Simulation summary

## PbGe2C (P-6m2, hexagonal)
DFT-PBE results
density of states N(E) averaged over approximately E_F ± 0.2 eV: 0.141 states/eV per atom

## TiNbO4 (Cmmm), (010) surface, 13.5 Å film
DFT-PBE results
work function Φ: 4.6 eV

## wurtzite AlAs (P63mc)
DFT-PBEsol results
atomic volume: 23 A^3/atom
experiment: AlAs (F-43m): volume = 22.67 Å³/atom (diffraction)

## Fe2Co4Ni (C2/m, monoclinic)
MEAM (force field) results
remark: without LO-TO splitting
top zone-centre optical mode: 371 cm-1

## In2AlGaO6 (R3)
DFT-PBE results
enthalpy of mixing ΔH_mix from the R3c end members InGaO3 and InAlO3: 3.854 meV/atom
maximum phonon frequency at Γ (simulation cell): 628.4 cm-1

## LaHg2 (P6/mmm, hexagonal), neutral antisite Hg on the La sublattice, mercury-rich, 36 atoms/cell
PET-OMAD-S (machine-learned potential) results
ΔE_f: -0.1 eV

## rock-salt CdS (Fm-3m), Cu substituting for Cd, 1 in 16
DFT-PBEsol results
unit-cell parameter a: 5.376 Å
average bond length at the dopant site (6 nearest neighbors): 2.557 Å
per-atom volume change ΔV/V_0: -0.805 %

## TaAl(11-20) surface (P-6m2, hexagonal), slab thickness = 4.4 Å
DFT-PBE results
E_surf: 1.9 J/m²

## In3GaS6 (R3)
DFT-PBEsol results
unit-cell parameter a: 6.463 Å
c: 17.33 Å

## TiZn, (110)-oriented film, ≈9-Å-thick layer
DFT-PBE results
work function Φ: 4.5 eV

## wurtzite GaSb(11-20) surface, slab thickness = 4.3 Å
PBE+D3(BJ) results
VBM depth below vacuum: 4.9 eV
experiment: GaSb (F-43m): ionisation energy = 4.91 eV

## InSbSe3, P substitutional on Se (next to 3 Sb) in a sheet, dopant: P, 16.7%
DFT-PBE results
height difference Δz between the highest and lowest atoms: 6.835 Å
average bond length at the dopant site (3 nearest neighbors): 2.645 Å
relative variation of the area per atom: -4.187 %

## ordered Ba0.5Sr0.5FI (P21/m, monoclinic), S substitutional on F (next to 1 Ba, 2 F and 2 Sr), 1 of 8 replaced
DFT-PBE results
remark: doubtful: it includes the strain energy of another functional's geometry
substitutional energy: 5.2 eV

## TaSiC2 (P63mc, hexagonal)
DFT-PBE results
unit-cell parameter a: 3.216 Å
c: 11.14 Å

## Ta2WMoSe8 (Pmm2), neutral Ta vacancy (site 2 of 2), 24-atom cell
PBE+D3(BJ) results
average outward displacement of the defect's nearest neighbors: 0.003 Å
maximum host-atom displacement: 0.085 Å

## FeGeSi(010) surface (Ima2, orthorhombic), slab thickness = 11.4 Å
DFT-PBEsol results
density of states N(E) averaged over approximately E_F ± 0.2 eV: 0.544 states/eV per atom
near-E_F spin polarization: -8.05 %
highest spin magnetic moment among all atomic sites: 1.044 Bohr magnetons